Simulation summary

When BeCN2 [Cmc21] is calculated with r2SCAN+rVV10, the mean atomic volume is 8.2 Å³/atom.

When CaYS2 [P4/nmm] is calculated with r²SCAN, the calculated bandgap is 0.00 eV.

Experimentally, Pt3Ti (P-3m1) has a volume of 14.61 Å³/atom (diffraction). We ran r²SCAN on Pt3Ti [C2/m] and found that its mean atomic volume is 15.1 Å³/atom.

We ran PBE on a (105) slab of IrZr2 [I4/mmm] and found that its work function Φ is 3.74 eV.

When Cu4LaLu2 [Immm] is calculated with r²SCAN, the magnetic moment is 0.00 μB per atom.

Experimentally, BN (cubic, F-43m) has an electron affinity of -0.3 eV. We ran HSE06, with the vacuum from r2SCAN+rVV10 on a (11-20) slab of r-boron nitride [R3m] and found that its HSE06 depth of the valence band maximum below the vacuum level is 8.49 eV and its electron affinity χ of the lowest-energy surface calculated with HSE06 is 3.03 eV.

We ran r²SCAN on ScCu2GeSi [I4mm] and found that its magnetic moment is 0.00 μB per atom.

When lead metatantalate (PbTa2O6) [P-31m] is calculated with r²SCAN, the volumetric mass density is 8.44 g cm⁻³ and the cohesive energy Ec is 6.71 eV/atom.

In experiments on LaCoO3 (R-3c), the density is 7280 kg/m³ (298 K, from lattice constants). When cubic lanthanum cobalt oxide [Pm-3m] is calculated with r2SCAN+U, the volumetric mass density is 7.48 g cm⁻³ and the decomposition energy ΔEd (compound minus competing phases) is 42 meV/atom.

We ran r2SCAN+rVV10 on Cl2Ga2O4Sn [C2/m] and found that its energy separation between the highest and second-highest valence bands at the VBM k-point is 0.24 eV, its smallest splitting between the lowest and next conduction bands near the conduction band minimum is 2.21 eV and its minimum splitting between the top two valence bands near the VBM is 0.06 eV.

In the lab, BaGeNi (Pnma) shows a volume of 25.03 Å³/atom (293 K, diffraction). We ran r²SCAN on BaGeNi [Pnma] and found that its mean atomic volume is 25.2 Å³/atom.

We ran PBEsol on In2O3: In2O3 with 3 O and 1 H added, in charge state −1, structure 5855f0 and found that its ΔE vs. initial structure is -0.15 eV.